Simulation summary

NbHfCN (space group P4/mmm) by r²SCAN -> volume per atom 11 Å³/atom
pentacopper silicide (Cu5Si) (space group R32) by SOGGA -> formation enthalpy -0.1 eV/atom
Al6AsSb5 (space group P3m1) by PET-OMAD-S (machine-learned potential) -> elastic modulus C44 26.83 GPa, VRH Poisson's ratio 0.262, Vickers hardness predicted by an empirical model 4.530 GPa, isotropic aggregate VP 4.723 km/s, transverse sound velocity vt of the polycrystalline aggregate 2.682 km/s, Debye temperature from elastic constants 292.2 K
Ca4BaTe5 (space group I4/mmm), on the lattice of Ca4PbTe5 by DD-RSH-CAM -> theoretical VBM–CBM gap 2.3 eV
SnHgK2Se4 (space group I-42m), -3% isotropic strain within the (001) plane by PET-MAD-S 1.6 (machine-learned potential) -> min. optical phonon freq. at Γ (imag. as negative) 37.51 cm^-1
HfZrGe2 (space group P4/mmm) by PET-OMAD-S (machine-learned potential) -> volume per atom 20 Å³/atom
Li5NBr2 (space group Immm), strained +2.25% in shear between [010] and [100] by HSE -> theoretical minimum direct band gap 3.531 eV, elastic strain energy 0.618 meV per atom, σ_shear 0.515 GPa
NbAuAl (space group I4mm) by r²SCAN -> formation enthalpy -0.3 eV/atom
Ga2Ag2SeSTe2 (space group C2) by HSE -> theoretical VBM–CBM gap 1.4 eV
ZnSc3O (space group Pm-3m) by vdW-DF-C09 -> formation enthalpy -1.6 eV/atom
Au4Pt2Ba (space group I4/mmm) by mBEEF -> electronic DOS in a window of about ±0.2 eV centered on the Fermi energy 0.412 states/eV per atom
Al4GaN2As3 (space group R3m), +0.75% isotropic strain within the (0001) plane by GGA-PBEsol -> theoretical VBM–CBM gap 0.0 eV
Al2Co (space group I4/mmm) by optPBE-vdW -> min. optical phonon freq. at Γ (imag. as negative) 220.2 cm^-1
ZnMoNbTi (space group P4mm), under uniaxial strain of -2% in the [001] direction by N12 -> volume per atom 16 Å³/atom
Na3CdH5 (space group I4/mcm) by mBEEF -> volume per atom 14 Å³/atom
ZnPdSc2 (space group P4/mmm) by MACE-MPA-0 (machine-learned potential) -> volume per atom 18 Å³/atom
Pd3Mo (space group R-3m), strained +2.25% in shear between [1-100] and [11-20] by GGA-PBEsol (remark: without LO-TO splitting) -> highest-frequency Γ mode without LO–TO splitting 240 cm^-1
HgBeS2 (space group Cm), +1.5% isotropic strain within the (001) plane by PET-OMat-S (machine-learned potential) -> elastic strain energy 2.740 meV per atom, mean in-plane stress σ∥ (positive = tensile) 1.461 GPa
AlAgMg2Se4 (space group I-42m), +1.6% isotropic strain within the (001) plane by LDA -> volume per atom 24 Å³/atom
SnZrTe4 (space group I-4) by GGA-PBEsol -> volume per atom 36 Å³/atom
Sn5SSe3Te (space group R3m) by PET-OMat-S (machine-learned potential) -> min. optical phonon freq. at Γ (imag. as negative) 27.06 cm^-1
zinc blende indium nitride, (001)-plane biaxial strain: +1.6%, cell clamped out of plane by r²SCAN (remark: without LO-TO splitting) -> highest-frequency Γ mode without LO–TO splitting 437 cm^-1; vs measured: InN (F-43m): highest zone-centre phonon = 457 cm⁻¹ (film, Raman scattering)
MgBa2TeO6 (space group Fm-3m) by MACE-MPA-0+D3(BJ) (machine-learned potential) -> arithmetic mean of the Voigt and Reuss shear moduli 70.32 GPa, VRH Young's modulus 174.9 GPa, VRH Poisson's ratio 0.244, isotropic aggregate VP 5.721 km/s, transverse sound velocity vt of the polycrystalline aggregate 3.329 km/s, Debye temperature from elastic constants 459.8 K
Zn2Si2P3Sb (space group C2), on the lattice of Cd2Si2P3Sb by r2SCAN0 -> theoretical VBM–CBM gap 2.2 eV
Pb4S2SeTe (space group P4mm) by r²SCAN -> unit cell dimension a 4.365 Å, lattice constant c 12.58 Å, D_calc 7.616 g/cc, average nearest-neighbor distance ⟨dNN⟩ 2.905 Å
Pb2Se3S (space group Pm) by r²SCAN -> effective mass of electrons 0.51 m₀
Cd3ZnSe3Te (space group Pm) by optPBE-vdW -> volume per atom 30 Å³/atom
Nb4Ti (space group C2/m) by r²SCAN -> unit cell dimension a 13.82 Å, b-axis lattice constant 4.611 Å, lattice constant c 2.829 Å, D_calc 7.821 g/cc, average nearest-neighbor distance ⟨dNN⟩ 2.809 Å, interaxial angle β in the conventional cell 98.86 deg
zinc blende SiGe, under uniaxial strain of +0.5% in the [110] direction by MACE-MPA-0 (machine-learned potential) -> elastic strain energy 0.190 meV per atom, uniaxial normal stress (compression negative) 0.560 GPa
ZnCuPd (space group I4mm) by AM05 -> formation enthalpy -0.3 eV/atom
VSc3O4Cl4 (space group Fmm2) by r2SCAN+D3(BJ)-ATM -> formation enthalpy -3.0 eV/atom
Rh3Ca2 (space group Immm) by WC (remark: doubtful: it includes the strain energy of another functional's geometry) -> formation enthalpy -0.3 eV/atom